Computed values

* Hf3 S3 Se7 Zr2 (space group P3m1), biaxially strained by -0.75% in the (0001) plane: rVV10 volume 24.7 Å³ per atom
* Ge1 Si3 (space group R3m), biaxially strained by +1.5% in the (0001) plane: Tersoff (force field) volume 21.1 Å³ per atom
* Ba1 O2 S2 Sr1 Zn2 (space group Amm2): PET-OMat-S+D3(BJ) (machine-learned potential) volume 18.5 Å³ per atom
* Mn1 Pt1 Te2 (space group P-3m1), +0.75% strain applied along the [11-20] axis: MACE-MPA-0 (machine-learned potential) volume 22.9 Å³ per atom
* Co2 Ni5 (space group Immm): PBEsol volume 10.4 Å³ per atom
* As2 Ga1 In1 (space group P3m1): PBE+D3(BJ) volume 25.7 Å³ per atom
* delafossite copper indium oxide (space group R-3m), biaxially strained by +2.25% in the (0001) plane: r2SCAN volume 14.1 Å³ per atom [experimental value: unstrained CuInO2 (R-3m): volume = 13.60 Å³/atom (diffraction)]
* Hf1 Mn1 V1 (space group Imma): PBE volume 15.2 Å³ per atom
* O1-NiO2 (space group P-3m1), +0.75% biaxial strain in the (0001) plane: r2SCAN+rVV10 volume 9.7 Å³ per atom
* Ge5 Si3 (space group Cm): PBE volume 22.3 Å³ per atom
* CdGeP2 (space group P-4m2), at 2 GPa: MS2 volume 22.0 Å³ per atom [experimental value: CdGeP2 (I-42d) at ambient pressure: volume = 22.15 Å³/atom (diffraction)]
* 4H-carborundum (space group P6<sub>3</sub>mc), biaxially strained by -1.5% in the (0001) plane: PBEsol+D3 volume 10.1 Å³ per atom [experimental value: unstrained SiC (R3m): volume = 10.33 Å³/atom (diffraction)]